Computed values

tetragonal BiCs₂F₅ (space group P4/mmm)
functional: r2SCAN+rVV10
formation energy from the elements: -2.77 eV/atom

tetragonal F₆Ra₂Sr (space group I4/mmm)
functional: HSE06
formation energy from the elements: -3.94 eV/atom

Li2PdAs2 (space group I41/amd)
functional: r2SCAN with the coupling to phonons
r2SCAN Sommerfeld coefficient: 3.74 mJ/(mol K²)

orthorhombic BaCuScTe₃ (space group Cmcm)
functional: r2SCAN+rVV10 with independent particles and HSE06's gap
ion-clamped dielectric constant within the independent-particle approximation (IPA): 9.03
variation of the optical absorption onset with polarisation: 0.60 eV
theoretical maximum solar cell efficiency for a film 500 nm thick: 16.6 %
optical absorption coefficient α at 589 nm: 7.24 per μm

tetragonal MoTa₄Te₂ (space group I4/mmm)
functional: r2SCAN+rVV10
total magnetic moment per atom: 0.00 μ_B/atom

rhombohedral GaInNi₃S₂ (space group R3̄m)
functional: phonons alone in r2SCAN, at 300 K
electron mean free path λ at 300 K (r2SCAN): 10.2 nm

Ag2HgI4 (space group I-4)
functional: r2SCAN+rVV10
volume: 36.3 Å^3/atom
experiment: volume = 36.01 Å³/atom (diffraction)

orthorhombic N₃NaTi₂ (space group Imm2)
functional: PBEsol
formation energy from the elements: -1.28 eV/atom

potarite (HgPd)
functional: isotropic Eliashberg theory in r2SCAN
isotropic Eliashberg Tc (r2SCAN): 0.0 K

Y2O2S (space group P63/mmc)
functional: rev-vdW-DF2
formation energy from the elements: -3.38 eV/atom

orthorhombic AlPdY
functional: r2SCAN
formation energy from the elements: -0.92 eV/atom

BeB2C2 (space group P212121)
functional: a learned potential, quasi-harmonic to first order, on a structure that the potential relaxed and DFT didn't
MLIP-predicted c-axis CTE at 300 K: 1.2 ppm/°C

3R-GaSe, start: r²SCAN
functional: GW (G₀W₀@r2SCAN)
computed band-gap energy: 2.05 eV
experiment: band gap = 2.01 eV (295 K, photoluminescence peak)

tetragonal Be₁₂Pd (space group I4/mmm)
functional: r2SCAN
√⟨v_F²⟩: 6.23 10⁵ m/s

hexagonal NaSbSr (space group P6̄2m)
functional: r2SCAN
computed smallest direct band-gap energy Eg,dir: 1.44 eV

trigonal B₂Li₃LuO₆ (space group P3̄)
functional: HSE06
formation energy from the elements: -2.67 eV/atom

tetragonal KSeTl (space group P4/nmm)
functional: r2SCAN
formation energy from the elements: -0.83 eV/atom

tetragonal Cu₂ScSi₂ (space group I4/mmm)
functional: PBEsol, fully quasi-harmonic
PBEsol orientation-averaged coefficient of linear thermal expansion α at 300 K in the full quasiharmonic approximation: 12.1 ppm/°C

rhombohedral In₂SbTe (space group R3̄m)
functional: r2SCAN, from the optical spectrum
intraband plasma frequency: 5.53 eV

LiBF4 (space group P3121)
functional: r2SCAN
total magnetic moment per atom: 0.00 μ_B/atom

orthorhombic BrFGe (space group P2₁2₁2₁)
functional: r2SCAN+rVV10
volume: 22.8 Å^3/atom

monoclinic Na₂O₃Ti (space group C2/m)
functional: r2SCAN, of the electrons alone, at long wavelengths
optical index n: 1.990
birefringence: 0.331

perovskite O₃ScTb
functional: r2SCAN
volume: 12.3 Å^3/atom
experiment: volume = 12.39 Å³/atom (diffraction)

trigonal LiS₄Ta₂ (space group P3̄m1)
functional: r2SCAN
calculated density: 6.67 g/cm3
energy relative to the most stable decomposition products: 32 meV per atom
crystal binding energy relative to isolated atoms: 5.54 eV/atom
density of states at the Fermi level: 0.33 per eV per atom

NbCo2P3 (space group P-6m2)
functional: r2SCAN
computed band-gap energy: 0.00 eV

PrPd2Si2 (space group I4/mmm)
functional: r2SCAN
r2SCAN plasma frequency: 5.50 eV
300 K resistivity of 8-nm-wide square nanowires calculated with the r²SCAN functional: 15.8 uOhm cm
phonon-limited resistivity at 77 K from the Ziman formula (r2SCAN): 2.39 uOhm cm
r2SCAN phonon-limited TCR at 300 K: 0.366 % per K
Drude relaxation time at 300 K (r2SCAN): 11.2 fs
ratio of the largest to the smallest principal resistivity: 2.35

cubic Cs₂F₆HgTi (space group Fm3̄m)
functional: the Bethe-Salpeter equation (on r2SCAN's bands)
Bethe-Salpeter binding energy Eb of the first singlet exciton: 1.233 eV
ΔEST: 48.2 meV

tetragonal GeLi₂Te₄Zn (space group I4̄)
functional: r2SCAN+rVV10
total magnetic moment per atom: 0.00 μ_B/atom

tetragonal KNb₂O₅ (space group I4₁/amd)
functional: r2SCAN
formation energy from the elements: -2.74 eV/atom

triclinic C₂H₄O₂N₂ (space group P1̄)
functional: r2SCAN+D4
total magnetic moment per atom: 0.00 μ_B/atom

cubic ErMg₃ (space group Pm3̄m)
functional: PBEsol
formation energy from the elements: -0.03 eV/atom

calcite-type CCdO₃
functional: r2SCAN
effective mass of electrons: 0.60 m_0